crystal	space group	case	method	remark	result	experiment
Co<sub>4</sub>NiSi<sub>10</sub>	No. 71	at 2 gigapascals	LDA	-	electronic DOS in a window of about ±0.4 eV centered on the Fermi energy 0.281 states/eV per atom	-
barium zinc fluoride	No. 36	-	r²SCAN	-	formation energy per atom -3.41 eV/atom	-
HfTi3O8	C222	-	HSE06	-	theoretical smallest direct gap 3.770 eV	-
Co<sub>5</sub>Mg<sub>3</sub>O<sub>8</sub>	No. 6	-	SevenNet-0 (machine-learned potential)	not the ground state	bulk elastic modulus 113 GPa	-
ferroelectric orthorhombic zirconium(IV) oxide	-	under biaxial strain of +2% in the (001) plane	PBEsol	-	hole effective mass (harmonic mean over directions) 1.914 m0; E<sub>strain</sub> 11.65 meV/atom; mean in-plane stress (negative in compression) 7.983 GPa	-
AlCu	No. 166	-	PBEsol	-	ρλ perpendicular to the c-axis 6.650 10⁻¹⁶ Ω m²; out-of-plane (c-axis) ρλ product 10.34 10⁻¹⁶ Ω m²	-
Bi<sub>4</sub>Ca<sub>2</sub>MnZr	No. 115	-	r²SCAN	-	net magnetization 0.36 μB per atom	-
15R-ZnS	R3m	+4.5% shear strain between [11-20] and [1-100]	PBEsol	-	average nearest-neighbor distance 2.313 angstrom; shortest bond length from Zn to its first coordination sphere 2.313 angstrom; longest Zn bond length in the first coordination shell 2.330 angstrom	-
B<sub>2</sub>In<sub>2</sub>N<sub>3</sub>Sb	No. 38	-	PET-OMAD-S (machine-learned potential)	doubtful: it relaxed to a cell whose proportions differ from the given one's by over 8%; without LO-TO splitting	top zone-centre optical mode 1738 1/cm	-
GeNi<sub>2</sub>Si	No. 26	under biaxial strain of +3% in the (001) plane	LDA	-	longest Ni bond length in the first coordination shell 2.838 angstrom; relative change in the (001) interplanar spacing -2.618 %	-
Al<sub>3</sub>AsN<sub>2</sub>	No. 44	-	SCAN	-	electronic DOS in a window of about ±0.2 eV centered on the Fermi energy 0.144 states/eV per atom	-
Sr5Al9	R-3m	+1% biaxial strain in the (0001) plane	PET-OMAD-S (machine-learned potential)	-	cell volume per atom 24.9 Å3/atom	unstrained Sr5Al9 (R-3m): volume = 25.47 Å³/atom (diffraction)
MoSe<sub>4</sub>W	-	sheet, +2.25% in-plane uniaxial strain perpendicular to the shortest lattice vector	PBE	-	cell parameter a 3.305 angstrom; b 5.879 angstrom; average nearest-neighbor distance 2.545 angstrom; z<sub>max</sub> − z<sub>min</sub> of the atomic positions 3.328 angstrom; shortest bond length from W to its first coordination sphere 2.546 angstrom; longest W bond length in the first coordination shell 2.557 angstrom	-
Ba<sub>2</sub>O<sub>6</sub>TiV	No. 123	+2% strain applied along the [001] axis	r²SCAN	-	electronic DOS in a window of about ±0.2 eV centered on the Fermi energy 0.170 states/eV per atom; spin polarization P close to the Fermi level 99.97 %; maximum spin magnetic moment on a single atom 1.045 μ_B; E<sub>strain</sub> 2.976 meV/atom; uniaxial normal stress (compression negative) 3.964 GPa	-
BaSrRu2O6	Amm2	+4.5% shear strain between [001] and [010]	PBEsol	-	electronic DOS in a window of about ±0.2 eV centered on the Fermi energy 0.601 states/eV per atom; E<sub>strain</sub> 6.109 meV/atom; τ 3.408 GPa	-
CdGeO<sub>6</sub>Ti<sub>2</sub>	No. 146	-	PBE	-	D<sub>calc</sub> 4.986 g/cm3; average nearest-neighbor distance 1.967 angstrom; cell parameter a 5.171 angstrom; c-axis length 16.26 angstrom; avg. NN distance at the Cd site (6 neighbors) 2.422 angstrom	-
F<sub>2</sub>OPb<sub>2</sub>	No. 12	using the Sn<sub>2</sub>OF<sub>2</sub> cell parameters	rev-vdW-DF2	-	electron band mass 0.60 m0	-
HgMgSe<sub>4</sub>Zn<sub>2</sub>	No. 25	under biaxial strain of +0.5% in the (001) plane	PBE	without LO-TO splitting	top zone-centre optical mode 290 1/cm	-
CdCl2-type cobaltous chloride	No. 166	-	rev-vdW-DF2	without LO-TO splitting	top zone-centre optical mode 256 1/cm	-
Ag<sub>2</sub>CO<sub>7</sub>SiSn	No. 11	-	PBE	doubtful	hole effective mass (harmonic mean over directions) 4.594 m0	-
FeMnNi<sub>6</sub>	No. 123	under biaxial strain of +1.2% in the (001) plane	PET-OMat-S (machine-learned potential)	-	E<sub>strain</sub> 2.166 meV/atom; mean in-plane stress (negative in compression) 2.514 GPa	-
HgZnTe2	P-4m2	-2.25% uniaxial strain along [110]	Stillinger-Weber (force field)	-	lowest optical phonon frequency at Γ (imaginary shown as negative) 63.32 1/cm	-
CdCu<sub>2</sub>O<sub>3</sub>	No. 156	-	revPBE	doubtful: the smearing may have much effect on the result	electronic DOS in a window of about ±0.2 eV centered on the Fermi energy 1.000 states/eV per atom; maximum spin magnetic moment on a single atom 0.001 μ_B	-
hafnium(IV) oxide	No. 137	under biaxial strain of +1% in the (001) plane	rSCAN	-	cell volume per atom 11.1 Å3/atom	unstrained HfO2 (P21/c): volume = 11.53 Å³/atom (diffraction)
O<sub>9</sub>Pb<sub>3</sub>Ti<sub>2</sub>Zr	No. 35	+1.2% strain applied along the [010] axis	PBE	-	theoretical band gap 2.20 eV	-
Al<sub>2</sub>As<sub>3</sub>Ga<sub>2</sub>P	No. 115	under biaxial strain of +0.5% in the (001) plane	HSE06@PBE	-	theoretical smallest direct gap 1.913 eV	-
silver aluminium oxide	No. 166	-	mBJ	-	electron band mass 0.43 m0	-
O<sub>10</sub>RbV<sub>4</sub>	No. 12	-	PBE+U	-	net magnetization 0.07 μB per atom	-
GeSi<sub>4</sub>Sn<sub>3</sub>	No. 3	under biaxial strain of -3% in the (001) plane	r²SCAN	-	cell parameter a 5.691 angstrom; b 5.744 angstrom; c-axis length 6.022 angstrom; D<sub>calc</sub> 4.564 g/cm3; average nearest-neighbor distance 2.458 angstrom; shortest bond length from Sn to its first coordination sphere 2.553 angstrom	-
Ga<sub>4</sub>LaPt<sub>4</sub>Y	No. 99	under biaxial strain of +1% in the (001) plane	PBEsol	doubtful	N(E<sub>F</sub>) 0.667 states/eV per atom	-
lisitsynite (BKO<sub>6</sub>Si<sub>2</sub>)	-	at 3 gigapascals	PET-OMAD-S+D3(BJ) (machine-learned potential)	-	cell volume per atom 11.4 Å3/atom	BKO6Si2 (P212121) at ambient pressure: volume = 12.23 Å³/atom (diffraction)
O<sub>8</sub>WZr<sub>3</sub>	No. 1	-	PBE	-	electronic DOS in a window of about ±0.4 eV centered on the Fermi energy 0.389 states/eV per atom	-